{"compound": "Al₅PSb₄", "space_group": "Imm2", "method": "DFT-PBEsol", "ρ_calc [g/cc]": 3.973, "⟨d_NN⟩ [Å]": 2.552, "a-axis lattice constant [Å]": 4.262, "length of lattice vector b [Å]": 21.33, "c lattice constant [Å]": 6.003, "mean separation ⟨d⟩ between antimony and its 4 closest neighbors [Å]": 2.658}
{"compound": "CsHgBr3", "space_group": "P63/mmc", "method": "DFT-PBEsol", "ρ_calc [g/cc]": 5.501, "⟨d_NN⟩ [Å]": 3.017, "a-axis lattice constant [Å]": 7.641, "c lattice constant [Å]": 6.844, "mean separation ⟨d⟩ between mercury and its 6 closest neighbors [Å]": 2.816}
{"compound": "W₄Ta₃Mo", "space_group": "Pm", "method": "DFT-r2SCAN", "ρ_calc [g/cc]": 16.81, "⟨d_NN⟩ [Å]": 2.639, "a-axis lattice constant [Å]": 5.120, "length of lattice vector b [Å]": 5.143, "c lattice constant [Å]": 5.154, "β (conventional cell) [degrees]": 90.04}
{"compound": "InGaAl₂O₆", "space_group": "Cm", "method": "DFT-PBE", "ρ_calc [g/cc]": 4.975, "⟨d_NN⟩ [Å]": 1.865, "a-axis lattice constant [Å]": 12.47, "length of lattice vector b [Å]": 3.093, "c lattice constant [Å]": 5.947, "β (conventional cell) [degrees]": 103.2}
{"compound": "BaSr3Mg2P3Cl3", "space_group": "Cm", "method": "DFT-PBEsol", "ρ_calc [g/cc]": 3.088, "⟨d_NN⟩ [Å]": 2.663, "a-axis lattice constant [Å]": 16.08, "length of lattice vector b [Å]": 4.226, "c lattice constant [Å]": 10.93, "β (conventional cell) [degrees]": 110.2}
{"compound": "In4AsP2Sb", "space_group": "P-42m", "method": "DFT-r2SCAN", "ρ_calc [g/cc]": 5.203, "⟨d_NN⟩ [Å]": 2.623, "a-axis lattice constant [Å]": 6.115, "c lattice constant [Å]": 6.128, "mean separation ⟨d⟩ between phosphorus and its 4 closest neighbors [Å]": 2.595, "mean separation ⟨d⟩ between arsenic and its 4 closest neighbors [Å]": 2.654}
{"compound": "Mg2Cd2ZnS3Se2", "space_group": "P1", "method": "DFT-r2SCAN", "ρ_calc [g/cc]": 4.055, "⟨d_NN⟩ [Å]": 2.454, "mean separation ⟨d⟩ between cadmium and its 4 closest neighbors [Å]": 2.595, "mean separation ⟨d⟩ between magnesium and its 4 closest neighbors [Å]": 2.500}
{"compound": "WMoS₄", "space_group": "P-6m2", "method": "rVV10", "ρ_calc [g/cc]": 6.081, "⟨d_NN⟩ [Å]": 2.438, "a-axis lattice constant [Å]": 3.214, "c lattice constant [Å]": 12.45, "mean separation ⟨d⟩ between sulfur and its 3 closest neighbors [Å]": 2.438}
{"compound": "MoWO₄", "space_group": "P-6m2", "method": "PBE+D3(BJ)", "ρ_calc [g/cc]": 8.271, "⟨d_NN⟩ [Å]": 2.044, "mean separation ⟨d⟩ between tungsten and its 6 closest neighbors [Å]": 2.049, "mean separation ⟨d⟩ between molybdenum and its 6 closest neighbors [Å]": 2.038}
{"compound": "Al2In2PAs2Sb", "space_group": "Pmm2", "method": "DFT-PBE", "ρ_calc [g/cc]": 4.489, "⟨d_NN⟩ [Å]": 2.534, "a-axis lattice constant [Å]": 4.250, "length of lattice vector b [Å]": 8.503, "c lattice constant [Å]": 6.000, "mean separation ⟨d⟩ between indium and its 4 closest neighbors [Å]": 2.678}
{"compound": "Ga₄AsP₃", "space_group": "P-43m", "method": "DFT-PBE", "ρ_calc [g/cc]": 4.309, "⟨d_NN⟩ [Å]": 2.402, "a-axis lattice constant [Å]": 5.563, "mean separation ⟨d⟩ between arsenic and its 4 closest neighbors [Å]": 2.452, "mean separation ⟨d⟩ between phosphorus and its 4 closest neighbors [Å]": 2.395}
{"compound": "ilmenite CdSnO₃", "method": "DFT-PBEsol", "ρ_calc [g/cc]": 7.173, "⟨d_NN⟩ [Å]": 2.088, "a-axis lattice constant [Å]": 5.475, "c lattice constant [Å]": 14.94, "mean separation ⟨d⟩ between cadmium and its 6 closest neighbors [Å]": 2.335, "experiment": "a = 5.453, c = 14.96 Å; CdSnO3 (perovskite type, Pnma): density 7.615 g/cm³ (X-ray cell volume)"}
{"compound": "Ga₂ScAl₃B₂N₈", "space_group": "Cm", "method": "DFT-PBE", "ρ_calc [g/cc]": 4.150, "⟨d_NN⟩ [Å]": 1.741, "a-axis lattice constant [Å]": 8.300, "length of lattice vector b [Å]": 6.190, "c lattice constant [Å]": 6.215, "β (conventional cell) [degrees]": 90.05}
{"compound": "Al₅Ga₃N₈", "space_group": "Cm", "method": "DFT-PBE", "ρ_calc [g/cc]": 4.284, "⟨d_NN⟩ [Å]": 1.913, "a-axis lattice constant [Å]": 10.94, "length of lattice vector b [Å]": 6.322, "c lattice constant [Å]": 5.113, "β (conventional cell) [degrees]": 90.04}
{"compound": "Cs₄AgAu₃O₄", "space_group": "Fmm2", "method": "DFT-PBEsol", "ρ_calc [g/cc]": 6.859, "⟨d_NN⟩ [Å]": 2.327, "a-axis lattice constant [Å]": 6.143, "length of lattice vector b [Å]": 14.43, "c lattice constant [Å]": 14.14, "mean separation ⟨d⟩ between gold and its 2 closest neighbors [Å]": 2.016}
{"compound": "Mg₂SnZrO₆", "space_group": "I4/m", "method": "DFT-r2SCAN", "ρ_calc [g/cc]": 4.847, "⟨d_NN⟩ [Å]": 2.079, "a-axis lattice constant [Å]": 5.556, "c lattice constant [Å]": 7.870, "mean separation ⟨d⟩ between magnesium and its 8 closest neighbors [Å]": 2.558}